Calculations on trigonal AlGaSb$_{2}$ (P3m1) (+2% isotropic strain within the (11$\bar{2}$0) plane) with MACE-MPA-0 (machine-learned potential) yield an energy relative to the unstrained cell of 7.031 meV/atom and a mean in-plane stress, positive in tension of 1.857 GPa. Calculations on face-centered cubic Ag with r2SCAN yield a volume of 17.3 Å³/atom. In experiments on Ag (Fm-3m), the volume is 17.05 Å³/atom (293 K, diffraction). With r2SCAN, we obtain for cubic SnCs$_{2}$I$_{6}$ (Fm$\bar{3}$m) a calculated band gap of 0.46 eV. Calculations on rhombohedral BiPbAg$_{2}$Ca$_{4}$ (R$\bar{3}$m) with PET-OMAD-S (machine-learned potential) yield a shear modulus (Hill average) of 21.17 GPa, a Young's modulus (Hill average) of 53.99 GPa, an elastic constant C11 of 71.32 GPa, an elastic constant C12 of 26.92 GPa, an elastic constant C13 of 23.12 GPa and an elastic constant C33 of 71.23 GPa.